Calculated properties

r2SCANh run on perovskite MgGeO3 (Pnma) finished: calculated energy band gap = 4.77 eV [lab value: MgGeO3 (Pbca): optical gap 5.68 eV (polycrystal, 295 K, diffuse reflectance)]
HSE12s run on Ti3MoAl2 (P4/mmm) finished: calculated energy band gap = 0.00 eV
HSE06 run on Zn₂AuMgGe (I4mm, #107) finished: calculated energy band gap = 0.00 eV
TPSSh run on Mo2O2ICl7 (P1), -1.5% biaxial strain in the (100) plane finished: calculated energy band gap = 1.16 eV